Simulation summary

r2SCAN+D3(BJ) run on In2Ga3P2Sb3 (Cm), Mg atom occupying an In lattice site (Mg_{In}) (next to 2 P and 2 Sb), sublattice concentration 1/6 finished: theoretical maximum gap around the Fermi energy = 0.359 eV, theoretical HOMO-LUMO energy gap ΔEHL = 0.000 eV
HSE06 run on bismuth platinate pyrochlore, Cd atom occupying a Bi lattice site (Cd_{Bi}), sublattice concentration 1/8 finished: theoretical maximum gap around the Fermi energy = 1.942 eV, theoretical HOMO-LUMO energy gap ΔEHL = 0.000 eV
PBEsol run on Mg2Cd2ZnS5 (Cm), Ga atom occupying a Cd lattice site (Ga_{Cd}) (site 1 of 2), 16.7% Ga doping finished: theoretical maximum gap around the Fermi energy = 1.811 eV, theoretical HOMO-LUMO energy gap ΔEHL = 0.000 eV
PBEsol0 run on Mn3PtS8 (R-3m), neutral Pt-on-S antisite (next to 3 Mn), 24-atom cell finished: theoretical maximum gap around the Fermi energy = 1.128 eV, theoretical HOMO-LUMO energy gap ΔEHL = 1.128 eV, net μ_spin per cell = 18 μ_B, maximum site-projected spin moment = 3.560 μ_B
HSE06 run on V4HfTiO10 (Amm2), neutral O vacancy defect (Va_{O}) (next to 2 Ti and 2 V), supercell of 48 atoms finished: theoretical maximum gap around the Fermi energy = 1.755 eV, theoretical HOMO-LUMO energy gap ΔEHL = 1.755 eV, net μ_spin per cell = 24 μ_B, maximum site-projected spin moment = 1.643 μ_B
optB86b-vdW run on β-CuCNS (P63mc), Nb atom occupying a Cu lattice site (Nb_{Cu}), sublattice concentration 1/8 finished: theoretical maximum gap around the Fermi energy = 0.977 eV, theoretical HOMO-LUMO energy gap ΔEHL = 0.442 eV; vs lab value: undoped CuCNS (P63mc): band gap 3.6 eV
r2SCAN run on Sr3Sn12P2Se13 (P1), long dopant–dopant distance finished: theoretical maximum gap around the Fermi energy = 0.360 eV, theoretical HOMO-LUMO energy gap ΔEHL = 0.000 eV
MN12-SX run on BaCO3 (Imm2) finished: theoretical maximum gap around the Fermi energy = 5.544 eV, theoretical HOMO-LUMO energy gap ΔEHL = 5.544 eV
PBEsol run on NaAlP2S6 (Fdd2), neutral Al-on-Na antisite (Al_{Na}), supercell of 40 atoms finished: theoretical maximum gap around the Fermi energy = 1.397 eV, theoretical HOMO-LUMO energy gap ΔEHL = 0.844 eV
HSE06 run on BaMnZnF6 (P312), neutral F vacancy defect (Vac_{F}), supercell of 27 atoms finished: theoretical maximum gap around the Fermi energy = 1.870 eV, theoretical HOMO-LUMO energy gap ΔEHL = 1.870 eV, net μ_spin per cell = 14 μ_B, maximum site-projected spin moment = 4.644 μ_B
LDA+U run on CuTa2O6 (Immm) (remark: doubtful) finished: theoretical maximum gap around the Fermi energy = 0.770 eV; vs lab value: CuTa2O6 (phase not stated): band gap 2.4 eV
AM05 run on M-yttrium tantalate (C2/c), Lu atom occupying an Y lattice site (Lu_{Y}), sublattice concentration 1/4 finished: theoretical maximum gap around the Fermi energy = 4.081 eV, theoretical HOMO-LUMO energy gap ΔEHL = 4.081 eV; vs lab value: undoped YTaO4 (C2/c): optical gap 5.0 eV (single crystal, absorption edge from Tauc plots of polarized transmittance)
PBEsol run on Sc2ZnO4 (Fd-3m), In atom occupying a Zn lattice site (In_{Zn}), sublattice concentration 1/4 finished: theoretical maximum gap around the Fermi energy = 2.513 eV, theoretical HOMO-LUMO energy gap ΔEHL = 0.000 eV
r2SCAN run on HgZn5S4Te2 (R3) finished: theoretical maximum gap around the Fermi energy = 0.978 eV, theoretical HOMO-LUMO energy gap ΔEHL = 0.978 eV
r2SCANh run on Ba4PtO6 (R-3c) finished: theoretical maximum gap around the Fermi energy = 3.071 eV, theoretical HOMO-LUMO energy gap ΔEHL = 3.071 eV
DD-RSH-CAM run on epsilon-InSe (P-6m2), B substituting for Se (site 2 of 2), 1 in 16 finished: theoretical maximum gap around the Fermi energy = 0.578 eV, theoretical HOMO-LUMO energy gap ΔEHL = 0.000 eV, net μ_spin per cell = 1 μ_B, maximum site-projected spin moment = 0.252 μ_B; vs lab value: undoped InSe (P-6m2): band gap 1.31 eV (4 K, near-band-edge photoluminescence peak)
mTASK run on ZnTe (P6422), Se substituting for Te, 1 in 12 finished: theoretical maximum gap around the Fermi energy = 1.517 eV, theoretical HOMO-LUMO energy gap ΔEHL = 1.517 eV; vs lab value: undoped ZnTe (cubic, F-43m): band gap 2.28 eV (300 K, direct)
r2SCAN run on nickel orthovanadate (Ni3V2O8) (Cmce), Pt atom occupying a vanadium lattice site (Pt_{V}), sublattice concentration 1/4 finished: theoretical maximum gap around the Fermi energy = 0.493 eV, theoretical HOMO-LUMO energy gap ΔEHL = 0.493 eV; vs lab value: undoped Ni3V2O8 (Kagome staircase, commensurate antiferromagnetic state, Cmce): band gap 2.35 eV (single crystal, 1.6 K, optical absorption)
WC run on Zn4SSeTe2 (I-4), neutral Te vacancy defect (Vac_{Te}) (site 1 of 2), supercell of 32 atoms finished: theoretical maximum gap around the Fermi energy = 1.595 eV, theoretical HOMO-LUMO energy gap ΔEHL = 1.595 eV
r2SCAN0 run on TiSi2C3 (P3m1), neutral Si-on-C antisite (next to 4 Si), 54-atom cell finished: theoretical maximum gap around the Fermi energy = 1.979 eV, theoretical HOMO-LUMO energy gap ΔEHL = 1.979 eV
r2SCAN+rVV10 run on scandium trifluoride (ScF3) (Pm-3m) finished: theoretical maximum gap around the Fermi energy = 7.021 eV, theoretical HOMO-LUMO energy gap ΔEHL = 7.021 eV
HSE06 run on Pb2Sn4S3Se3 (P3m1), Al atom occupying a Sn lattice site (Al_{Sn}) (site 4 of 4), sublattice concentration 1/12 finished: theoretical maximum gap around the Fermi energy = 0.526 eV, theoretical HOMO-LUMO energy gap ΔEHL = 0.000 eV
HSE06 run on SrB2S4 (P2/m), As atom occupying a S lattice site (As_{S}) (site 1 of 2), sublattice concentration 1/16 finished: theoretical maximum gap around the Fermi energy = 1.431 eV, theoretical HOMO-LUMO energy gap ΔEHL = 1.317 eV, net μ_spin per cell = 1 μ_B, maximum site-projected spin moment = 0.359 μ_B
LDA run on WMo3Se4Te4 (Pmm2), Ta atom occupying a Mo lattice site (Ta_{Mo}) (site 3 of 3), sublattice concentration 1/6 (remark: doubtful: the moment doesn't fit the electron count, so bands are partly filled on this k-mesh) finished: theoretical maximum gap around the Fermi energy = 0.673 eV, theoretical HOMO-LUMO energy gap ΔEHL = 0.000 eV